DFT results

Within DFT-HSE06, Ni2PtAl5 (I4/mmm, tetragonal) is found to have a ΔEf of -0.7 eV per atom.
Mn3Cr2V (P4/mmm, tetragonal) was studied in DFT-PBEsol, where its ΔEf equals -0.1 eV per atom.
Within r2SCAN+D3(BJ)+SOC, CClN (R3m, rhombohedral) is found to have a ΔEf of 0.3 eV per atom.
Within PET-MAD-S 1.6+D3(BJ) (machine-learned potential), CdHgMgS3 (P3m1, trigonal) is found to have a ΔEf of -0.9 eV per atom.
Within SevenNet-l3i5 (machine-learned potential), Ni4Sn3Sb (C2/m) is found to have a ΔEf of -0.3 eV per atom.
Within DFT-HSE06, AlZnNi4Hf2 (P-3m1, trigonal) is found to have a ΔEf of -0.5 eV per atom.
AlIn2YN4 (P4/mmm, tetragonal) was studied in SevenNet-l3i5 (machine-learned potential), where its ΔEf equals -0.4 eV per atom.
Cd3Hg4Se2Te5 (R3m, rhombohedral) was studied in DFT-PBEsol, where its ΔEf equals -0.3 eV per atom.
SnGa4Sb2Te (Cm, monoclinic) was studied in DFT-r2SCAN, where its ΔEf equals -0.2 eV per atom.
Within rev-vdW-DF2, Sn2VSe6 (C2/m, monoclinic) is found to have a ΔEf of -0.4 eV per atom.
1T-GeS2 was studied in rev-vdW-DF2, where its ΔEf equals -0.3 eV per atom. Experimentally, GeS2 (P21/c) has a formation enthalpy of -125 kJ/mol, or -0.431 eV per atom (at 298 K, by fluorine bomb calorimetry).
Within PET-OMat-S (machine-learned potential), RuCo2IrSi4 (Pmmm, orthorhombic) is found to have a ΔEf of -0.4 eV per atom.
Within DFT-r2SCAN, KScIn2Br6 (R3) (R3 order with 80% unlike pairs) is found to have a ΔEf of -1.6 eV per atom.
Ge5Si4C (Imm2, orthorhombic) was studied in DFT-r2SCAN, where its ΔEf equals 0.2 eV per atom.
Within r2SCAN+D3(BJ), CP2OSe2 (P212121) is found to have a ΔEf of 0.5 eV per atom.
MoTaNb4Zr2Ge4 (I4mm, tetragonal) was studied in DFT-HSE06, where its ΔEf equals -0.5 eV per atom.
Within r2SCAN+rVV10, C10H4F2O2Se (Pnma) is found to have a ΔEf of -0.3 eV per atom.
SnC (Imm2, orthorhombic) was studied in SOGGA (remark: doubtful: it includes the strain energy of another functional's geometry), where its ΔEf equals 1.4 eV per atom.
Cr2MnSiSe6 (R3, rhombohedral) was studied in DFT-r2SCAN, where its ΔEf equals -0.6 eV per atom.
Within DFT-PBEsol, Ga2Mo (P6_222, hexagonal) is found to have a ΔEf of 0.0 eV per atom.
Sn2Co4Fe3 (P-3m1, trigonal) was studied in DFT-r2SCAN (remark: doubtful: it includes the strain energy of another functional's geometry), where its ΔEf equals 0.0 eV per atom.
Within DFT-PBEsol, Re3Ge (I4/mmm, tetragonal) is found to have a ΔEf of 0.4 eV per atom.
Ag2GaAsSe4 (I-4) was studied in DFT-PBEsol, where its ΔEf equals -0.2 eV per atom.
GaPtZrLi (F-43m, cubic) was studied in DFT-HSE06, where its ΔEf equals -1.0 eV per atom.